Calculated properties

Zn10Si9P16Te4 (I-4) by r²SCANh -> calculated electronic band gap 1.85 eV
MoSi12As6 (R-3, no. 148), spin-unpolarized by r2SCAN meta-GGA -> calculated electronic band gap 0.00 eV
KScS2 (R-3m, no. 166) by HSE06 hybrid DFT -> calculated electronic band gap 2.79 eV
(PH4)Cl·3HF (R3, no. 146) by HSE06 hybrid DFT -> calculated electronic band gap 7.04 eV
AuAlS2 (I-42d, no. 122) by r2SCAN meta-GGA -> calculated electronic band gap 1.27 eV
CaNiCo2O6 (C2/m, no. 12) by DD-r²SCANH -> calculated electronic band gap 2.52 eV
BaB4O7 (Pmn21, no. 31) by HSE06 hybrid DFT -> calculated electronic band gap 8.73 eV
CuMg2AlTe4 (I-4, no. 82) by HSE06 hybrid DFT -> calculated electronic band gap 2.57 eV
RbCuTeS3 (Pmn21) by DD-r²SCANH with spin-orbit coupling -> calculated electronic band gap 2.23 eV; vs experiment: RbCuTeS3 (P21/c): band gap = 1.95 eV
ordered CdSn0.25Ge0.5Si0.25As2 (P-4, no. 81) by HSE06 hybrid DFT -> calculated electronic band gap 0.68 eV
Li12Mg4Pd5Ge5Te3 (R3m, no. 160) by r²SCAN+rVV10 -> calculated electronic band gap 0.00 eV
GeBrCl (P3m1, no. 156) by r2SCAN meta-GGA -> calculated electronic band gap 2.64 eV
Rb2Zn3Sn2Sb6 (I-43m, no. 217) by HSE06 hybrid DFT -> calculated electronic band gap 0.97 eV
scheelite-type YVO4 by r²SCAN+rVV10 -> calculated electronic band gap 3.17 eV; vs experiment: YVO4 (I41/amd): band gap = 3.8 eV
CdTi2O5 (Cmcm, no. 63) by TASK -> calculated electronic band gap 3.40 eV
anatase-type SnO2 by HSE06 hybrid DFT -> calculated electronic band gap 3.39 eV; vs experiment: SnO2 (phase not stated): band gap = 3.6 eV (macroscopic bulk)